Calculated properties

Al2Zr4CN (space group P-3m1) was studied in DFT-r2SCAN (remark: doubtful: it includes the strain energy of another functional's geometry), where its formation enthalpy equals -1.00 eV atom⁻¹.

Within DFT-PBE, Sr2HfTiO6 (space group Amm2) (remark: doubtful) is found to have a hole effective mass m_h* harmonically averaged over directions of 1.443 m₀.

TiSSe (space group P-6m2) (on the lattice of MoSSe) was studied in PBE+D3(BJ), where its average DOS within approximately ±0.2 eV of the Fermi level equals 0.407 states/eV per atom.

Within LDA (VWN), Ti4CN3 (space group Cmmm) (-1% biaxial strain in the (001) plane) is found to have an average DOS within approximately ±0.2 eV of the Fermi level of 0.366 states/eV per atom.

Within vdW-DF, PdCuCo4 (space group P4/mmm) (remark: doubtful: it includes the strain energy of another functional's geometry) is found to have a formation enthalpy of 0.72 eV atom⁻¹.

Within DFT-PBE, Cd2CaSrO4 (space group P4/mmm) is found to have an atomic volume of 15.7 Å^3/atom.

Within DFT-PBEsol, Re2CsO6 (space group Fd-3m) is found to have a formation enthalpy of -1.69 eV atom⁻¹.

Ti3HfO8 (space group P-4m2) was studied in DFT-PBE, where its formation enthalpy equals -3.00 eV atom⁻¹.

Within PBEsol0, YSc4N5 (space group C2/m) is found to have a theoretical lowest direct band-gap energy E_dir of 2.473 eV.

Within DFT-PBEsol, Al2InScO6 (space group R3) (-2% biaxial strain in the (11-20) plane) (remark: doubtful) is found to have a strain energy of 8.292 meV atom⁻¹.

Zn5CdO6 (space group P3m1) was studied in vdW-DF-C09, where its formation enthalpy equals -1.54 eV atom⁻¹.

Within HSE06@PBE, Mg4CaBaP4 (space group P2/m) (+1% biaxial strain in the (100) plane) is found to have a theoretical E_g of 1.96 eV.

Within DFT (LDA), NbPb2AlO6 (space group Pmm2) is found to have a hole effective mass m_h* harmonically averaged over directions of 0.503 m₀.

γ-Ge3N4 (space group Fd-3m) (+2% biaxial strain in the (111) plane) was studied in DFT (LDA), where its atomic volume equals 10.1 Å^3/atom.

BiFeTa2O8 (space group Cm) was studied in PET-OMat-S (machine-learned potential), where its atomic volume equals 13.1 Å^3/atom.

A sheet of InBr3 was studied in DFT-PBEsol, where its ionization potential equals 7.27 eV.

Mg2ZnO3 (space group P-3m1) (-1% uniaxial strain along [0001]) was studied in HSE06@PBE, where its theoretical E_g equals 5.04 eV.

Within DFT-PBE, GeSi3 (space group P3m1) (-2.4% biaxial strain in the (0001) plane) is found to have a lattice parameter a of 3.803 Å, a c of 19.47 Å, a theoretical density of 3.205 g/cm³, an average nearest-neighbor distance of 2.353 Å, a minimum distance from Si to its nearest neighbors of 2.341 Å and a maximum first-shell bond length around silicon of 2.420 Å.

Within HSE06@PBE, ZnHgSSe (space group P3m1) is found to have a theoretical lowest direct band-gap energy E_dir of 1.174 eV.

Within DFT-PBE, a sheet of GeBi2STe3 (+1.5% uniaxial strain in its plane, at right angles to a shortest lattice vector) is found to have a theoretical E_g of 0.30 eV.

Within DFT-PBEsol, CuMnO2 (space group C2/m) (remark: doubtful) is found to have an average DOS within approximately ±0.2 eV of the Fermi level of 0.101 states/eV per atom and a spin polarization around the Fermi energy of 47.30 %.

Within DFT (LDA), fluorite-type LuH2 (space group Fm-3m) is found to have an atomic volume of 9.9 Å^3/atom. In the lab, LuH2 (Fm-3m) shows a volume of 10.62 Å³/atom (diffraction).

Al2ScBN4 (space group Pm) was studied in DFT-PBE, where its theoretical E_g equals 3.04 eV.

Within GFN1-xTB (tight binding), TiSi3C4 (space group P-4m2) is found to have an atomic volume of 11.3 Å^3/atom.